DFT results

## Cd3SbI2Cl (space group Pm)
r²SCAN+rVV10 results
volume per atom: 36 Å^3/atom

## MgFeO(BO3) warwickite
r²SCAN+U results
volume per atom: 10 Å^3/atom

## Ni2MnGa (space group I4/mmm)
r²SCAN results
volume per atom: 12 Å^3/atom

## RbMo3S3 (space group P63/m)
r²SCAN+rVV10 results
volume per atom: 22 Å^3/atom

## Ni2Co3O8 (space group C2/m)
r²SCAN results
volume per atom: 9 Å^3/atom

## Hf2AlN MAX phase (space group P63/mmc)
r²SCAN+rVV10 results
volume per atom: 16 Å^3/atom

## Rh8Sn (space group I4/mmm)
r²SCAN results
volume per atom: 14 Å^3/atom

## Na2HgSiTe4 (space group I-4)
r²SCAN results
volume per atom: 35 Å^3/atom

## Lu2ZrO5 (space group P-1)
r²SCAN results
volume per atom: 13 Å^3/atom

## CaSc2O4 (space group Fd-3m)
r²SCAN+U results
volume per atom: 13 Å^3/atom
observed: CaSc2O4 (Pnma): volume = 12.20 Å³/atom (diffraction)

## AgAl3Sb2Te2 (space group P-4m2)
r²SCAN+rVV10 results
volume per atom: 30 Å^3/atom

## Sr2Ag2NiO2Se2 (space group I4/mmm)
r²SCAN results
volume per atom: 18 Å^3/atom